Computed values

DFT (LDA) gives AuLiPd (Imma) (1/1 SL) a density of states within about 0.4 eV of the Fermi level of 0.375 states/eV per atom. TASK predicts that CsHoSe₂ (R3̄m) has a largest spin moment on one atom of 3.753 μB. HSEsol predicts that Cu₃Ti₂ (I4/mmm) has a net magnetic moment of 0.30 μB/atom. DFT-r2SCAN predicts that AlB2-type titanium diboride (P6/mmm) has a density of states within about 0.4 eV of the Fermi level of 0.136 states/eV per atom. DFT-PBEsol predicts that Fe₃NiPd₄ (I4/mmm) has a density of states within about 0.4 eV of the Fermi level of 0.865 states/eV per atom, a spin polarisation near the Fermi level of -59.29 %, a largest spin moment on one atom of 3.097 μB, a magnetocrystalline anisotropy (positive for an easy axis) of -0.014 meV/atom, a magnetocrystalline anisotropy per volume (positive for an easy axis) of -0.177 MJ/m³ and an orbital moment of the most magnetic element of 0.073 μB. DFT-PBEsol predicts that BaGaNi₂ (R3̄m) has a volume of 20.4 Å³/atom. DFT-PBEsol gives FeCoPt6 (R-3m) (2 + 2 superlattice) a density of 18.83 g/cm³, a mean distance to the nearest neighbour of 2.712 Å, a lattice constant a of 5.434 Å, a lattice constant c of 26.60 Å, a mean distance from Fe to its 12 nearest neighbours of 2.717 Å and a mean distance from Co to its 12 nearest neighbours of 2.716 Å. PET-OMat-S (machine-learned potential) predicts that FePt₂V (P4/mmm) has a shear modulus (Hill average) of 106.0 GPa, a Young's modulus (Hill average) of 250.6 GPa, an elastic constant C11 of 212.9 GPa, an elastic constant C12 of 89.00 GPa, an elastic constant C13 of 78.90 GPa and an elastic constant C33 of 266.0 GPa. TM predicts that AgPdY₂ (Fm3̄m) has a density of states within about 0.4 eV of the Fermi level of 0.738 states/eV per atom. DFT-r2SCAN predicts that CuLaSiZn₂ (Imm2) has a density of states within about 0.4 eV of the Fermi level of 0.366 states/eV per atom. mBJ predicts that BaCaOSnSr (Pmmm) (1/1 SL) has a theoretical band gap of 0.00 eV. MS-PBEl predicts that ScTi2Co (P21/m) has a density of states within about 0.4 eV of the Fermi level of 1.238 states/eV per atom. MS0 gives indium orthovanadate (I4₁/a) an onset of strong absorption (10 per μm) of 3.258 eV, a reflectance at 589 nm of 19.82 %, a refractive index at 589 nm of 2.605, an extinction coefficient at 589 nm of 0.000, a refractive index at 193 nm of 2.458 and an extinction coefficient at 193 nm of 1.750. WC predicts that CdCoInNi (F4̄3m) (remark: not the ground state) has a net magnetic moment of 0.17 μB/atom. DFT-r2SCAN predicts that La₂MnRh₂ (Immm) has a density of 7.996 g/cm³, a mean distance to the nearest neighbour of 2.787 Å, a lattice constant a of 4.268 Å, a lattice constant b of 6.004 Å, a lattice constant c of 8.731 Å and a mean distance from La to its 15 nearest neighbours of 3.394 Å. DFT-PBEsol predicts that O₄RuW (Cmmm) (1/1 SL) has a bulk modulus of 281 GPa. DFT-r2SCAN gives C₂GeSnV₄ (P3̄m1) (2/2 SL) a density of states within about 0.4 eV of the Fermi level of 0.682 states/eV per atom. DFT (LDA) gives an isolated sheet of S₂Sb₂Te an ionization energy of 6.08 eV. DFT-HSE06 predicts that MnSSe (P3m1) (3/3 SL) has a theoretical band gap of 0.00 eV. DFT (LDA) predicts that Cu₃FeS₂Se₂ (Cmm2) (1/1 SL) has a volume of 18.2 Å³/atom. DFT (LDA) predicts that Al₃IrRh₂ (P4/mmm) has a theoretical band gap of 0.00 eV. revTPSS predicts that GeS₄Sc₆Si (Pmmm) (1/1 SL) has a theoretical band gap of 0.00 eV. DFT-r2SCAN gives cuprous aluminum tetrabromide (I4̄) a theoretical band gap of 2.90 eV. Measurements on CuAlBr4 (P-42c) find an optical gap of 4.39 eV (powder, diffuse reflectance onset). DFT-r2SCAN gives triiron silicide (Pm3̄n) a density of states within about 0.4 eV of the Fermi level of 0.466 states/eV per atom, a spin polarisation near the Fermi level of -21.41 % and a largest spin moment on one atom of 2.692 μB. Experiment gives Fe3Si (DO3 ordered, Fm-3m) an ordered moment of 1.35 μB (for Fe, polarized neutron diffraction). DFT-HSE06 gives Ge₃SiTa₂ (Amm2) a density of states within about 0.4 eV of the Fermi level of 0.226 states/eV per atom. TM gives Ag₂AlInLa (I4mm) (1/1 SL) a formation energy of -0.30 eV/atom. r2SCAN+rVV10 gives Se₄WZr (R3m) (2/2 SL) an elastic constant C33 of 43.06 GPa, an elastic constant C44 of 10.73 GPa and a Poisson's ratio (Hill average) of 0.265. DFT-PBEsol predicts that C₂GaInO₂Y₂ (P3m1) (1/1 SL) has a theoretical band gap of 1.39 eV. DFT-HSE06 predicts that C₂CsN₂Rb (Pc) (2/2 SL) has a mean distance from Cs to its 8 nearest neighbours of 3.424 Å and a mean distance from Rb to its 8 nearest neighbours of 3.316 Å. DFT-HSE06 gives β-plumbous oxide a theoretical band gap of 2.95 eV. Measurements on it find a band gap of 2.7 eV (at an unstated temperature). DFT-r2SCAN predicts that Ta₃Zn (Pm3̄n) has a density of states within about 0.4 eV of the Fermi level of 1.164 states/eV per atom. vdW-DF-C09 predicts that BaCsSb (P6₃/mmc) has a formation energy of -1.02 eV/atom.